DFT results

We ran r²SCAN on hexagonal Pt$_{2}$In (space group P6$_{3}$/mmc) (under 10 GPa) and found that its average volume per atom is 16.1 Å³/atom.

We ran GGA-PBEsol on monoclinic Hf$_{4}$Se$_{3}$S (space group C2) and found that its average volume per atom is 18.3 Å³/atom.

We ran HSE on monoclinic Ni$_{6}$AgCu (space group C2/m) and found that its N(E) within ~0.2 eV of E$_{F}$ is 0.269 states/eV per atom, its spin polarization ratio near the Fermi energy is -17.23 % and its largest local magnetic moment (spin contribution) is 0.991 μ_B.

We ran BLYP on orthorhombic FeNi$_{5}$Pt (space group Imm2) and found that its N(E) within ~0.2 eV of E$_{F}$ is 1.258 states/eV per atom, its spin polarization ratio near the Fermi energy is -72.28 % and its largest local magnetic moment (spin contribution) is 2.723 μ_B.

We ran GGA-PBEsol on rhombohedral ZrTa$_{3}$C$_{3}$Si (space group R3m) and found that its average volume per atom is 12.8 Å³/atom.

When Hf3TiO8 (space group R-3m) (at 4 GPa) is calculated with HSE, the average volume per atom is 10.1 Å³/atom.

We ran GGA-PBEsol on tetragonal K$_{3}$NiO$_{2}$ (space group P4$_{2}$/mnm) (-2% isotropic strain within the (110) plane) and found that its unit-cell parameter a is 5.983 Å, its lattice parameter c is 6.768 Å, its crystallographic density D$_{x}$ is 2.852 g/cm^3, its mean NN distance is 2.191 Å, its distance from oxygen to the closest atom in its first coordination shell is 1.732 Å and its distance from oxygen to the furthest atom in its first coordination sphere is 1.750 Å.

We ran r²SCAN on trigonal V$_{2}$PdHgS$_{4}$ (space group P312) and found that its average volume per atom is 17.0 Å³/atom.

When orthorhombic zinc metasilicate (ZnSiO$_{3}$) (space group Amm2) (at the lattice parameters of ZnGeO$_{3}$) is calculated with SevenNet-0 (machine-learned potential), the VRH shear modulus G is 34.61 GPa, the modulus of elasticity (Hill average) is 85.05 GPa, the Hill-averaged Poisson ratio is 0.229, the polycrystalline longitudinal elastic wave velocity v$_{l}$ is 5.561 km/s, the transverse acoustic velocity v$_{T}$ in polycrystalline form is 3.298 km/s and the Debye temperature from elastic constants is 443.2 K.

We ran r²SCAN on orthorhombic TaV$_{3}$Cu$_{4}$ (space group Pmm2) and found that its N(E) within ~0.2 eV of E$_{F}$ is 0.556 states/eV per atom.

When hexagonal RbKNaAs (space group P6$_{3}$mc) is calculated with GGA-PBEsol, the calculated direct band gap is 0.152 eV.

When monoclinic Ca$_{2}$RhZnO$_{6}$ (space group C2/m) (under 2.5 GPa) is calculated with HSE, the calculated band gap is 0.81 eV.

When C7H8Cl2O4 (space group C2) (at 4 GPa) is calculated with DFT-LDA, the calculated direct band gap is 3.256 eV.

We ran r²SCAN on orthorhombic V$_{2}$NiAl$_{2}$B$_{2}$ (space group Cmmm) (-1% isotropic strain within the (001) plane) and found that its distance from vanadium to the furthest atom in its first coordination sphere is 2.233 Å and its (001) out-of-plane strain is 0.723 %.

When tetragonal BeNa$_{2}$GeS$_{4}$ (space group I-4) is calculated with r²SCAN, the absorption edge at α = 10 μm⁻¹ is 3.844 eV, the power reflection coefficient at 589 nm is 15.82 %, the n(589 nm) is 2.321, the optical extinction coefficient at a wavelength of 589 nm is 0.000, the n(193 nm) is 2.299 and the optical extinction coefficient at a wavelength of 193 nm is 1.254.

We ran vdW-DF3-opt1 on rhombohedral Y$_{3}$As$_{2}$ (space group R-3m) and found that its average volume per atom is 26.9 Å³/atom.

When orthorhombic Ag$_{2}$InSbSe$_{4}$ (space group Cmme) is calculated with HSE, the calculated band gap is 0.00 eV.

We ran GGA-PBEsol on monoclinic ZrIr$_{3}$Ge$_{2}$Si$_{2}$ (space group Pm) and found that its calculated band gap is 0.00 eV.

When orthorhombic Ta$_{3}$Rh$_{5}$ (space group Cmmm) (-2.4% isotropic strain within the (010) plane) is calculated with mBEEF, the N(E) within ~0.2 eV of E$_{F}$ is 0.704 states/eV per atom.

When Cr3Rh4 (space group I4/mmm) is calculated with LAK (remark: doubtful: it includes the strain energy of another functional's geometry), the formation energy from the elements is 0.29 eV/atom.

When tetragonal MgPdAu$_{6}$ (space group I4/mmm) (-1.6% isotropic strain within the (001) plane) is calculated with GGA-PBEsol, the power reflection coefficient at 589 nm is 61.94 %, the n(589 nm) is 1.829, the optical extinction coefficient at a wavelength of 589 nm is 3.349, the n(193 nm) is 1.503 and the optical extinction coefficient at a wavelength of 193 nm is 1.538.

When hexagonal HfZr$_{5}$Se$_{6}$ (space group P-62m) is calculated with r2SCAN+D3(BJ), the average volume per atom is 22.3 Å³/atom.

We ran HSE06+D3 on rhombohedral elemental phosphorus (P) (space group R-3m) (under 6 GPa) and found that its average volume per atom is 18.8 Å³/atom. Experimentally, P (Cmce) at ambient pressure has a volume of 19.03 Å³/atom (293 K, diffraction).

We ran PET-OMat-S (machine-learned potential) on Fe2CoPd (space group Cmmm) (+1% biaxial strain in the (001) plane) and found that its strain energy is 1.818 meV atom⁻¹ and its average in-plane stress (tensile positive) is 2.304 GPa.

We ran PET-MAD-S 1.6 (machine-learned potential) on tetragonal CaIn$_{2}$Sb (space group P4/mmm) (at the lattice parameters of CaIn$_{2}$Bi) and found that its VRH shear modulus G is 15.14 GPa, its modulus of elasticity (Hill average) is 39.61 GPa, its elastic tensor component C$_{11}$ is 64.04 GPa, its elastic tensor component C$_{12}$ is 28.61 GPa, its elastic tensor component C$_{13}$ is 20.95 GPa and its elastic tensor component C$_{33}$ is 46.70 GPa.

We ran HISS on cubic Nb$_{4}$Mn$_{4}$Ni$_{4}$Al$_{3}$Ga (space group P-43m) and found that its average volume per atom is 13.1 Å³/atom.

We ran GGA-PBEsol on triclinic Ga$_{5}$NPAs$_{3}$ (space group P1) (Cm configuration, 42% heteroatomic pairs) (remark: doubtful: it relaxed to a cell whose proportions differ from the given one's by over 8%) and found that its average volume per atom is 19.5 Å³/atom.

We ran BEEF-vdW on trigonal BeCd$_{5}$S$_{4}$Te$_{2}$ (space group P3m1) and found that its average volume per atom is 27.6 Å³/atom.

When trigonal NbWCo$_{10}$ (space group P312) is calculated with SevenNet-0 (machine-learned potential), the softest optical mode frequency at q = 0 (negative if unstable) is 76.31 cm⁻¹.

When triclinic Li$_{4}$SnSiS$_{6}$ (space group P1) (+4.5% [100] uniaxial strain) is calculated with WC, the calculated band gap is 2.26 eV.

When AuAl2S3I (space group Cm) is calculated with GGA-PBEsol, the CBM effective mass is 0.20 mₑ.

When V2Rh2In (space group I4/mmm) is calculated with HSE, the calculated band gap is 0.00 eV.